DFT results

PET-OMAD-S+D3(BJ) (machine-learned potential) run on KRbNa2S2 [P4mm, #99] finished: shear modulus (Hill average) = 14.78 GPa, Young's modulus (Hill average) = 37.75 GPa, elastic constant C11 = 50.95 GPa, elastic constant C12 = 9.93 GPa, elastic constant C13 = 21.99 GPa, elastic constant C33 = 44.63 GPa
DFT (PBEsol) run on LiMgH3 [R3c, #161] finished: calculated band gap = 3.85 eV
MACE-MPA-0 (machine-learned potential) run on ZrVRu2 [P4/mmm, #123] finished: volume = 15.7 Å³/atom
DFT-LDA run on lithium arsenide [P6_3/mmc, #194] (remark: doubtful: it includes the strain energy of another functional's geometry) finished: energy of formation = -0.77 eV/atom; vs experiment: formation enthalpy = -340 kJ/mol, or -0.881 eV/atom
r2SCAN+SOC run on Al7P4Sb2As [P1, #1] finished: energy of formation = -0.56 eV/atom
PET-OMat-S (machine-learned potential) run on TaNbCo3Cu [R3m, #160] finished: volume = 12.9 Å³/atom
PET-MAD-S 1.6 (machine-learned potential) run on Ga2BN2P [Imm2, #44], uniaxial strain ε = +1% along [001] finished: energy relative to the unstrained cell = 0.837 meV/atom, uniaxial stress, positive in tension = 2.379 GPa
HSE06 hybrid DFT run on layered perovskite strontium orthotitanate finished: calculated band gap = 3.51 eV; vs experiment: band gap = 3.46 eV (K2MgF4-type layered perovskite, powder, diffuse reflectance spectroscopy)
DFT (PBEsol) run on Li6AsSb [P-6m2] finished: lowest optical phonon at the zone centre (negative if imaginary) = 68.71 cm⁻¹, mean electronic relative permittivity = 8.044, long-wavelength refractive index (mean over directions) = 2.836
r2SCAN meta-GGA run on Cd6TeSe5 [Cm] finished: mean electron mass = 0.09 m_e
DFT (PBEsol) run on MgZnTe2 [P-4m2, #115], uniaxial strain ε = -1.2% along [001] finished: volume = 30.5 Å³/atom
PET-OMAD-S (machine-learned potential) run on Ca3PdAs4 [Immm, #71], fixed Sr3PdAs4 cell finished: lowest optical phonon at the zone centre (negative if imaginary) = 36.00 cm⁻¹
optB86b-vdW run on lanthanum trialuminide [R-3m, #166] finished: volume = 21.1 Å³/atom
rSCAN run on Co2AlGa2 [P-3m1, #164] finished: energy of formation = -0.24 eV/atom
WC run on MnNi2Zn4 [R-3m, #166] finished: density of states within about 0.2 eV of the Fermi level = 0.521 states/eV per atom, spin polarisation near the Fermi level = -21.23 %, largest spin moment on one atom = 3.388 μB
DFT (PBEsol) run on HfTaTi2N4 [I4/mmm, #139] finished: elastic constant C33 = 693.7 GPa, elastic constant C44 = 132.3 GPa, Poisson's ratio (Hill average) = 0.255, longitudinal speed of sound in a polycrystal = 7.269 km/s, transverse speed of sound in a polycrystal = 4.171 km/s, elastic Debye temperature = 636.3 K
r2SCAN meta-GGA run on V5Pd [Cmmm] finished: longest distance from V to its first shell of neighbours = 3.081 Å
DD-RSH-CAM run on zinc-blende magnesium selenide finished: calculated smallest direct gap = 4.450 eV; vs experiment: band gap = 4.0 eV (zincblende)
r2SCAN meta-GGA run on Ru3CuAl4 [Pmmm, #47] finished: density = 7.490 g/cm³, mean distance to the nearest neighbour = 2.519 Å, lattice constant a = 3.059 Å, lattice constant b = 4.128 Å, lattice constant c = 8.335 Å, mean distance from the Cu site to its 14 nearest neighbours = 2.741 Å
r2SCAN meta-GGA run on Na3ScO3 [Pm-3m, #221] finished: density = 3.030 g/cm³, mean distance to the nearest neighbour = 2.230 Å, lattice constant a = 4.460 Å, mean distance from the Sc site to its 6 nearest neighbours = 2.230 Å
HSE06 hybrid DFT run on Hf5ZrGa3N3 [Cm, #8] finished: density of states within about 0.4 eV of the Fermi level = 0.284 states/eV per atom, energy of mixing from Hf2GaN and Zr2GaN in the R3m structure = 0.493 meV/atom
r2SCAN meta-GGA run on LaAg2GeSi [I4mm, #107], +2.4% biaxial strain in (001), no Poisson relaxation finished: lowest optical phonon at the zone centre (negative if imaginary) = 63.82 cm⁻¹
r2SCAN meta-GGA run on BaSbO3 [R-3, #148], (11-20) in-plane biaxial strain of -1.5% finished: calculated band gap = 1.06 eV; vs experiment: unstrained BaSbO3 (breathing-distorted cubic perovskite, Fm-3m): smallest direct gap = 2.54 eV (powder, 300 K, diffuse reflectance spectroscopy)
r2SCAN meta-GGA run on Mg3BeO4 [P6_3mc, #186] finished: mean electron mass = 0.42 m_e